First-principles data

DFT-r2SCAN run on scheelite WCaO4, +1% biaxial strain in the (100) plane finished: strain energy = 0.838 meV atom⁻¹, ⟨σ∥⟩ (tension positive) = 1.332 GPa
SevenNet-l3i5 (machine-learned potential) run on hexagonal Sc2Mg2O5 [P6_3/mmc, hexagonal], -4.5% uniaxial strain along [1-100] finished: strain energy = 10.71 meV atom⁻¹, uniaxial stress σ (positive in tension) = -5.721 GPa
DFT-r2SCAN run on NiCuAl2 [Imm2] finished: unit cell dimension a = 2.746 angstrom, unit cell dimension b = 7.803 angstrom, cell parameter along the c axis = 4.733 angstrom, mass per unit volume = 5.771 g/cm³, average nearest-neighbor distance ⟨dNN⟩ = 2.483 angstrom, minimum first-shell distance around Al = 2.478 angstrom
SevenNet-0 (machine-learned potential) run on monoclinic Sn4Au2La3 [C2/m, monoclinic] finished: formation energy per atom = -0.8 eV/atom
HSE12s run on cubic Sn3Y [Pm-3m, cubic], on the lattice of USn3 finished: computed bandgap energy = 0.0 eV
DFT-HSE06 run on Ti2TeSe [P-6m2] finished: computed bandgap energy = 0.0 eV
PBEsol+DMFT run on MnCo2Sn [Fm-3m], +1.5% biaxial strain in the (111) plane, other dimensions held finished: largest long-lived d-shell local moment in the paramagnetic state = 3.570 Bohr magnetons, largest instantaneous d-shell moment m_inst = 3.716 Bohr magnetons
DFT-r2SCAN run on orthorhombic AlGaCu2Se4 [Aem2, orthorhombic], +2.4% biaxial strain in the (001) plane finished: V/N = 22 Å3/atom
DFT-PBEsol run on tetragonal Co4MnTiSi2 [P4/nmm, tetragonal] finished: electronic density of states near the Fermi level (within about 0.4 eV) = 0.504 states/eV per atom, spin polarization near the Fermi level = 18.61 %, maximum site-projected spin moment = 3.029 Bohr magnetons
mBEEF run on trigonal W3TiHf2C2 [P3m1, trigonal] finished: electronic density of states near the Fermi level (within about 0.2 eV) = 0.893 states/eV per atom
SevenNet-0 (machine-learned potential) run on orthorhombic PbHgAg2Se4 [Pmn2_1, orthorhombic] finished: compression modulus = 41 GPa
DFT-HSE06 run on orthorhombic Ta2O5 [Pmmn, orthorhombic], -1% uniaxial strain along [100] finished: computed bandgap energy = 3.6 eV [experiment: Ta2O5 (phase not stated): band gap = 4.0 eV (n-type)]
PBEsol+SOC run on rhombohedral ReKBr6 [R-3, rhombohedral], -3% biaxial strain in the (0001) plane finished: electronic density of states near the Fermi level (within about 0.2 eV) = 0.561 states/eV per atom, maximum site-projected spin moment = 1.396 Bohr magnetons, max. abs. orbital moment on a single atom = 0.203 Bohr magnetons
DFT-PBEsol run on monoclinic MoWTi2C4 [C2/m, monoclinic] finished: V/N = 10 Å3/atom
HISS run on tetragonal Al3MgBa [I-4m2, tetragonal] finished: lowest q = 0 optical phonon frequency ν_opt (minus sign if imaginary) = 112.8 1/cm
DFT-HSE06 run on monoclinic AgScCa2S4 [P2/m, monoclinic], -1.2% uniaxial strain along [100] (remark: doubtful) finished: electron effective mass m* = 0.56 mₑ
DFT-HSE06 run on rhombohedral La3SO3 [R-3, rhombohedral] finished: computed bandgap energy = 0.9 eV
PBEsol+SOC run on tetragonal CrBaS2 [P4/nmm, tetragonal], spins up-up-down-down finished: net magnetic moment μ = 0.0 μB/atom
DFT-PBEsol run on monoclinic GaIn3TeS3 [Pm, monoclinic], -1% biaxial strain in the (001) plane finished: strain energy = 1.151 meV atom⁻¹, ⟨σ∥⟩ (tension positive) = -0.696 GPa
MACE-MPA-0 (machine-learned potential) run on Ir4PdNi [Amm2] finished: compression modulus = 276 GPa
WC run on AgHgPS2O2 [C2] finished: harmonic average of the effective mass of holes over crystal directions = 0.936 mₑ
mBEEF run on C16H28CuN2O2 [C2/c], -2.25% biaxial strain in the (100) plane, other dimensions held finished: computed bandgap energy = 1.4 eV
PET-OMat-S (machine-learned potential) run on tetragonal GaCu2AuS4 [I-42m, tetragonal] finished: elastic constant C44 = 25.66 GPa, νH = 0.396, isotropic aggregate VP = 4.221 km/s, transverse acoustic velocity vT in polycrystalline form = 1.754 km/s, Debye temperature from elastic constants = 219.2 K
M08-SO run on rhombohedral Ga2S3 [R-3m, rhombohedral], at 3 GPa finished: computed min. direct gap = 3.676 eV [experiment: Ga2S3 (monoclinic, Cc) at ambient pressure: band gap = 3.05 eV (single crystal, 300 K, thermoreflectance)]